formula; symmetry; system; lab value; functional; result
Cs6OSe2; P-3m1, trigonal; pressurized to 1.5 GPa; -; LDA; atomic volume 32 Å^3/atom
Cr3Ta4C7; R3, rhombohedral; up-up-down magnetic order; -; rMS-RPBEl; "density of states within about 0.4 eV of the Fermi energy 0.327 states/eV per atom; spin polarization near EF -15.57 %; max. atomic spin moment ms 2.115 μ_B"
Ga6AlN2As5; Cm; -2.4% uniaxial strain along [010]; -; r2SCAN; "E_strain 4.948 meV/atom; uniaxial stress (tension positive) -3.548 GPa"
Sr2NaKCl6; R3, rhombohedral; -2.4% biaxial (10-10) strain at constant perpendicular cell length; -; HSE06; "computed minimum direct band gap 6.766 eV; E_strain 5.956 meV/atom; avg. in-plane stress (+ = tension) -1.252 GPa"
Fe4As3PSe4; P-1, triclinic; P-1 ordering, 50% unlike pairs; -; HSE06; total energy with respect to the P1 configuration with 50% unlike-atom pairs -1.699 meV/atom
BeTiIrGa; F-43m; -; -; PBEsol; computed VBM–CBM gap 0.8 eV
Zn3Mg3S4Se2; P3m1, trigonal; -1% uniaxial strain parallel to [1-100]; -; r2SCAN; "directionally averaged hole effective mass (harmonic mean) 0.502 m₀; E_strain 0.503 meV/atom; uniaxial stress (tension positive) -0.710 GPa"
AuCl3 (gold(III) chloride); P2_1/c, monoclinic; -; -; rev-vdW-DF2; directionally averaged hole effective mass (harmonic mean) 1.832 m₀
Ni3CoPtFe5; P4mm, tetragonal; -; -; r2SCAN; "density of states within about 0.2 eV of the Fermi energy 0.661 states/eV per atom; spin polarization near EF -63.16 %; max. atomic spin moment ms 3.163 μ_B"
Ti2NaO4; Pnma, orthorhombic; -; volume = 10.51 Å³/atom (diffraction); r2SCAN; atomic volume 10 Å^3/atom
TiS3; P21/m; -; -; SCAN+rVV10; CBM effective mass 0.85 m₀
Cd2BaTl2Se4; C2/m, monoclinic; -; -; B3LYP; computed minimum direct band gap 2.634 eV